Calculated properties

[r²SCAN] chalcopyrite ZnSnSb2, +2.4% isotropic strain within the (001) plane: unit-cell edge length a = 6.463 Å, lattice parameter c = 12.38 Å, crystal density = 5.493 g/cm³, mean nearest-neighbour distance = 2.717 Å, shortest bond length from Sn to its first coordination sphere = 2.853 Å, longest Sn bond length in the first coordination shell = 2.853 Å; vs experimental value: unstrained ZnSnSb2 (chalcopyrite, I-42d): a = 6.273, c = 12.546 Å (298 K), density = 5.752 g/cm³ (X-ray)
[r²SCAN] Mg2Cd3S5 (space group R3m, No. 160), at a pressure of 0.5 GPa: unit-cell edge length a = 4.085 Å, lattice parameter c = 50.00 Å, crystal density = 3.765 g/cm³, mean nearest-neighbour distance = 2.480 Å, shortest bond length from Cd to its first coordination sphere = 2.525 Å, longest Cd bond length in the first coordination shell = 2.540 Å
[r²SCAN] LiBiS2 (space group R-3m, No. 166): unit-cell edge length a = 3.958 Å, lattice parameter c = 18.92 Å, crystal density = 5.435 g/cm³, mean nearest-neighbour distance = 2.754 Å, shortest bond length from S to its first coordination sphere = 2.730 Å, longest S bond length in the first coordination shell = 2.824 Å
[r²SCAN] Pd2AuSn2 (space group P3m1, No. 156), at a pressure of 3 GPa: unit-cell edge length a = 4.432 Å, lattice parameter c = 5.601 Å, crystal density = 11.28 g/cm³, mean nearest-neighbour distance = 2.681 Å, average distance from the Pd site to its 11 nearest neighbors = 2.840 Å
[r²SCAN] Sc6CuAuIn4 (space group I4/mmm), +3% biaxial strain in the (001) plane: unit-cell edge length a = 4.859 Å, lattice parameter c = 21.68 Å, crystal density = 6.422 g/cm³, mean nearest-neighbour distance = 2.991 Å, shortest bond length from Sc to its first coordination sphere = 2.894 Å, longest Sc bond length in the first coordination shell = 3.436 Å
[r²SCAN] wurtzite BP, -2.4% [0001] uniaxial strain: unit-cell edge length a = 3.194 Å, lattice parameter c = 5.169 Å, crystal density = 3.038 g/cm³, mean nearest-neighbour distance = 1.944 Å, shortest bond length from B to its first coordination sphere = 1.944 Å, longest B bond length in the first coordination shell = 1.952 Å; vs experimental value: unstrained BP (cubic, F-43m): density = 2.97 g/cm³ (theoretical density)
[r²SCAN] InGaZnO4 (space group R3m, No. 160), at a pressure of 4 GPa: unit-cell edge length a = 3.297 Å, lattice parameter c = 25.61 Å, crystal density = 6.488 g/cm³, mean nearest-neighbour distance = 1.971 Å, shortest bond length from Zn to its first coordination sphere = 1.957 Å, longest Zn bond length in the first coordination shell = 1.982 Å; vs experimental value: InGaZnO4 (amorphous): density = 5.9 g/cm³ (film, X-ray reflectivity)
[r²SCAN] PbZn3Te4 (space group P-43m, No. 215): unit-cell edge length a = 6.417 Å, crystal density = 5.742 g/cm³, mean nearest-neighbour distance = 2.744 Å
[r²SCAN+D3(BJ)] Mo2SSeTe2 (space group P3m1, No. 156): unit-cell edge length a = 3.376 Å, lattice parameter c = 13.40 Å, crystal density = 7.008 g/cm³, mean nearest-neighbour distance = 2.586 Å
[PBEsol] MoNiAl2 (space group Fm-3m): unit-cell edge length a = 5.974 Å, crystal density = 6.499 g/cm³, mean nearest-neighbour distance = 2.587 Å, shortest bond length from Mo to its first coordination sphere = 2.587 Å, longest Mo bond length in the first coordination shell = 2.587 Å
[HSE06] BaZnTe2O7 (space group Ama2, No. 40): unit-cell edge length a = 5.550 Å, unit-cell edge length b = 15.52 Å, lattice parameter c = 7.311 Å, crystal density = 6.010 g/cm³, mean nearest-neighbour distance = 1.987 Å, shortest bond length from Ba to its first coordination sphere = 2.814 Å; vs experimental value: a = 5.55, b = 15.316, c = 7.31 Å (296 K, diffraction, on the paper's own axes)
[r²SCAN] K2CdSnS4 (space group C2), -0.8% uniaxial strain along [010]: unit-cell edge length a = 9.661 Å, unit-cell edge length b = 8.836 Å, lattice parameter c = 7.208 Å, crystal density = 3.177 g/cm³, mean nearest-neighbour distance = 2.611 Å, shortest bond length from K to its first coordination sphere = 3.042 Å; vs experimental value: unstrained K2CdSnS4 (monoclinic): density = 3.209 g/cm³ (calculated from lattice parameters, X-ray)
[r²SCAN] KAg2YCl6 (space group R-3, No. 148): unit-cell edge length a = 6.824 Å, lattice parameter c = 22.30 Å, crystal density = 3.083 g/cm³, mean nearest-neighbour distance = 2.716 Å
[r²SCAN] ZnSnP2 (space group P-4m2, No. 115), +1.6% isotropic strain within the (001) plane: unit-cell edge length a = 4.066 Å, lattice parameter c = 5.542 Å, crystal density = 4.459 g/cm³, mean nearest-neighbour distance = 2.425 Å, shortest bond length from Sn to its first coordination sphere = 2.537 Å, longest Sn bond length in the first coordination shell = 2.537 Å; vs experimental value: unstrained ZnSnP2 (chalcopyrite, I-42d): density = 4.527 g/cm³ (X-ray)
[r²SCAN] BSi2As (space group I-42d, No. 122): unit-cell edge length a = 5.084 Å, lattice parameter c = 10.04 Å, crystal density = 3.631 g/cm³, mean nearest-neighbour distance = 2.117 Å
[r²SCAN] SrHfPd2 (space group P4/mmm): unit-cell edge length a = 3.402 Å, lattice parameter c = 7.487 Å, crystal density = 9.179 g/cm³, mean nearest-neighbour distance = 2.933 Å
[HSE06] YSH (space group P63/mmc, No. 194): unit-cell edge length a = 3.752 Å, lattice parameter c = 7.390 Å, crystal density = 4.496 g/cm³, mean nearest-neighbour distance = 2.393 Å, shortest bond length from Y to its first coordination sphere = 2.166 Å, longest Y bond length in the first coordination shell = 2.166 Å
[HSE06] 4H-ZnS, at a pressure of 2.5 GPa (remark: doubtful: the cell may not be fully relaxed): unit-cell edge length a = 3.792 Å, lattice parameter c = 12.41 Å, crystal density = 4.190 g/cm³, mean nearest-neighbour distance = 2.323 Å, shortest bond length from Zn to its first coordination sphere = 2.322 Å, longest Zn bond length in the first coordination shell = 2.327 Å; vs experimental value: ZnS (4H, P63mc) at ambient pressure: a = 3.81, c = 12.45 Å; ZnS (wurtzite, P63mc) at ambient pressure: density = 4.1 g/cm³ (synthetic)
[HSE06] Ga3AlPAs3 (space group R3m, No. 160), at a pressure of 6 GPa: unit-cell edge length a = 3.891 Å, lattice parameter c = 38.14 Å, crystal density = 4.901 g/cm³, mean nearest-neighbour distance = 2.369 Å, shortest bond length from As to its first coordination sphere = 2.389 Å, longest As bond length in the first coordination shell = 2.406 Å
[HSE06+D3] Li2HfI6 (space group R-3, No. 148): unit-cell edge length a = 7.211 Å, lattice parameter c = 20.96 Å, crystal density = 5.033 g/cm³, mean nearest-neighbour distance = 2.865 Å
[r²SCAN] Ti3In (space group I4/mmm, No. 139): unit-cell edge length a = 4.052 Å, lattice parameter c = 8.771 Å, crystal density = 5.961 g/cm³, mean nearest-neighbour distance = 2.865 Å, shortest bond length from Ti to its first coordination sphere = 2.865 Å, longest Ti bond length in the first coordination shell = 2.985 Å
[r²SCAN] Ta2NbAsP2 (space group Amm2, No. 38), -3% [001] uniaxial strain: unit-cell edge length a = 3.383 Å, unit-cell edge length b = 10.16 Å, lattice parameter c = 5.639 Å, crystal density = 10.14 g/cm³, mean nearest-neighbour distance = 2.538 Å, shortest bond length from P to its first coordination sphere = 2.522 Å
[r²SCAN] In3Ga3As2Sb4 (space group Pmm2): unit-cell edge length a = 4.377 Å, unit-cell edge length b = 4.377 Å, lattice parameter c = 18.64 Å, crystal density = 5.536 g/cm³, mean nearest-neighbour distance = 2.656 Å
[HSE06] BaSrSi (space group F-43m): unit-cell edge length a = 7.836 Å, crystal density = 3.493 g/cm³, mean nearest-neighbour distance = 3.393 Å